First-principles data

Y2AlInO6 (space group Cm), -3% biaxial strain in the (100) plane, other dimensions held by N12-SX → calculated band gap 4.95 eV
tetragonal Ag<sub>4</sub>Co (space group No. 87) by DFT (r2SCAN) → calculated band gap 0.00 eV
tetragonal ordered CuIn<sub>0.5</sub>Ga<sub>0.5</sub>Se<sub>2</sub> (space group No. 82) by GW (G0W0 from r2SCAN) → calculated band gap 0.47 eV
rhombohedral ordered Cd<sub>0.5</sub>Hg<sub>0.5</sub>Se<sub>0.5</sub>Te<sub>0.5</sub> (space group No. 160), +1% biaxial strain in the (0001) plane by hybrid DFT (HSE06) → calculated band gap 0.22 eV
orthorhombic Mo<sub>2</sub>WAl<sub>9</sub> (space group No. 69) by HISS → calculated band gap 0.00 eV
cubic NaRa<sub>2</sub>O<sub>6</sub>I (space group No. 225) by TM → calculated band gap 2.53 eV
tetragonal strontium orthogermanate (space group No. 139) by DFT (r2SCAN) → calculated band gap 3.44 eV
orthorhombic NaAgSe (space group No. 67), on the lattice of NaAgS by TASK → calculated band gap 3.36 eV
tetragonal Rh<sub>2</sub>PdAuNi<sub>4</sub>Ge<sub>4</sub> (space group No. 107), +1.6% biaxial strain in the (001) plane, other dimensions held by HSEsol → calculated band gap 0.00 eV
monoclinic ordered Ge<sub>0.5</sub>Si<sub>1.5</sub>C<sub>3</sub> (space group No. 8), at 5 GPa by hybrid DFT (HSE06) → calculated band gap 0.00 eV
rhombohedral YCd<sub>2</sub>SbO<sub>6</sub> (space group No. 146) by LDA (VWN) → calculated band gap 1.80 eV
trigonal ordered Hg<sub>0.125</sub>Zn<sub>0.875</sub>Se (space group No. 156), on the lattice of HgZn7S8 by DFT-PBEsol → calculated band gap 0.74 eV
α-zinc pyrovanadate (space group No. 15), -1.5% uniaxial strain along [001], other dimensions held by r2SCAN0 → calculated band gap 5.24 eV
tetragonal gadolinium niobate (space group No. 141), on the lattice of GdVO4 by hybrid DFT (HSE06) → calculated band gap 5.80 eV; vs expt.: unstrained GdNbO4 (monoclinic fergusonite, C2/c): band gap 4.93 eV (powder, UV-vis diffuse reflectance)
Ga7PSb6 (space group I-4m2), on the lattice of Al7PSb6 by HSEsol → calculated band gap 0.59 eV
double perovskite Ba<sub>2</sub>YSbO<sub>6</sub> by DFT-PBEsol → calculated band gap 3.96 eV